We ran GW (G0W0 from PBE) on zinc-blende ZnS (+0.5% uniaxial strain along [110]) and found that its calculated direct band gap is 3.104 eV. In the lab, ZnS (sphalerite, F-43m) shows a band gap of 3.8 eV (p-type). When ZrHfCN in Cm (+1% biaxial strain in the (010) plane) is calculated with r2SCAN, the lattice parameter a is 10.93 Å, the lattice parameter b is 3.245 Å, the unit-cell parameter c is 5.706 Å, the ρ is 9.859 g/cm3, the nearest-neighbor distance averaged over all atoms is 2.298 Å and the minimum first-shell distance around Zr is 2.297 Å. We ran PBE+D3(BJ) on ordered MoTe0.5S1.5 in Cm, monoclinic (+3% uniaxial strain along [001], other dimensions held) and found that its harmonic mean of the directional hole effective masses is 0.860 m0, its strain-induced change in total energy is 9.238 meV atom⁻¹ and its uniaxial stress (tension positive) is 5.276 GPa. We ran WC on AgHgAsS3 in Cc (-4.5% biaxial strain in the (001) plane) and found that its calculated E_gap is 1.3 eV. Experimentally, unstrained AgHgAsS3 (Cc) has a band gap of 1.9 eV (powder). When VCo2NiSi2 in P2_1/m, monoclinic is calculated with PBEsol, the heat of formation is -0.6 eV per atom. We ran PBEsol on ordered Hf0.25Ti0.75O2 in Immm, orthorhombic and found that its heat of formation is -3.2 eV per atom. We ran HSE06 on a two-dimensional crystal of gallium selenide (GaSe) (+4% biaxial strain in its plane) and found that its calculated direct band gap is 2.216 eV. We ran r2SCAN+rVV10 on YAg3 in Fm-3m (on the lattice of YCd3) and found that its mean density of states in a window of roughly ±0.2 eV centred on EF is 0.581 states/eV per atom and its mean Fermi speed is 6.365 10⁵ m/s. When ordered Pt2Si0.5Ge2.5 in Imm2, orthorhombic is calculated with PBE, the heat of formation is 0.0 eV per atom. We ran PBE on IrPtGe2 in Pmc21 (-1.2% biaxial strain in the (010) plane) and found that its atomic volume is 16 Å³/atom. When RuCo2 in C2/m, monoclinic is calculated with MACE-MPA-0 (machine-learned potential), the atomic volume is 12 Å³/atom. We ran PBE on Ba2TaTiO6 in Fm-3m, cubic and found that its Poisson's ratio from the Hill-averaged bulk and shear moduli is 0.248, its longitudinal acoustic velocity (polycrystalline average) is 6.333 km s⁻¹, its polycrystalline shear wave velocity is 3.665 km s⁻¹ and its Debye temperature from elastic constants is 508.0 K. When hafnium monosilicide (HfSi) in Cmmm, orthorhombic is calculated with r2SCAN, the min. optical phonon freq. at Γ (imag. as negative) is 92.55 cm^-1. We ran SevenNet-0 (machine-learned potential) on Li2NaAs in Fm-3m, cubic and found that its heat of formation is -0.6 eV per atom. We ran PBEsol on MoCo3GeSi3 in R3, rhombohedral and found that its heat of formation is -0.4 eV per atom. When Cd6SSe5 in P3m1, trigonal (+1.12% shear strain between [0001] and [11-20]) is calculated with PET-OMat-S+D3(BJ) (machine-learned potential), the strain-induced change in total energy is 0.130 meV atom⁻¹ and the shear stress is 0.137 GPa. We ran RPBE on VWC in Pmn2_1, orthorhombic (-1.6% uniaxial strain along [100]) and found that its mean density of states in a window of roughly ±0.2 eV centred on EF is 0.540 states/eV per atom. When MgZn2O3 in Imm2, orthorhombic is calculated with HSE06@PBE, the calculated direct band gap is 3.265 eV. As measured, MgZn2O3 (alloy, P63mc) has a band gap of 3.99 eV (film, optical transmission). We ran SevenNet-0 (machine-learned potential) on La2MoFeSn2 in P-4m2, tetragonal (remark: without LO-TO splitting) and found that its highest optical phonon frequency at Γ is 182 cm^-1. We ran PBE+D3 on Ga2Al2PSb3 in Pm, monoclinic and found that its atomic volume is 27 Å³/atom. We ran PBEsol on SrHF in F-43m and found that its heat of formation is -2.3 eV per atom. When TiNiGe in Pnma, orthorhombic (+1.2% biaxial strain in the (010) plane) is calculated with PBEsol, the strain-induced change in total energy is 2.628 meV atom⁻¹ and the mean biaxial stress (tension positive) is 2.989 GPa. When cubic Laves phase Al2La in Fd-3m, cubic is calculated with PBEsol, the heat of formation is -0.5 eV per atom. In experiments on it, the formation enthalpy is -36 kcal/mol, or -0.52 eV/atom (298 K). We ran PBEsol+D3 on Mg5S3Te2 in R3m (remark: doubtful: it includes the strain energy of another functional's geometry) and found that its heat of formation is -1.2 eV per atom. We ran rev-vdW-DF2 on LiInTe2 in R3m and found that its heat of formation is -0.6 eV per atom. When Sr2HfTaO6 in P4/mmm, tetragonal (+6.75% shear strain between [001] and [110]) is calculated with PBE, the mean density of states in a window of roughly ±0.2 eV centred on EF is 0.208 states/eV per atom, the strain-induced change in total energy is 11.96 meV atom⁻¹ and the shear stress is 4.186 GPa. When PbSi2CGe2 in Imm2, orthorhombic (on the lattice of SnSi2CGe2) is calculated with r2SCAN, the mean density of states in a window of roughly ±0.2 eV centred on EF is 0.261 states/eV per atom. We ran r2SCAN on NaMgNdHg in F-43m, cubic (+2% uniaxial strain along [001]) (remark: not the ground state) and found that its atomic volume is 28 Å³/atom. We ran LDA on V2PtNiSi2 in R3m, rhombohedral (remark: doubtful: it includes the strain energy of another functional's geometry) and found that its heat of formation is -0.4 eV per atom. We ran HSE06 on YScIn2N4 in Cm, monoclinic (+3% shear strain between [001] and [010]) and found that its calculated direct band gap is 2.276 eV. When HfCo3C2 in P6/mmm is calculated with revPBE, the heat of formation is -0.1 eV per atom. When Ba2ZrSnO6 in Fm-3m, cubic is calculated with HSE06@PBE, the calculated E_gap is 6.1 eV. Measurements on BaZr0.5Sn0.5O3 (alloy, Pm-3m) find a band gap of 4.2 eV (UV-vis diffuse reflectance at room temperature).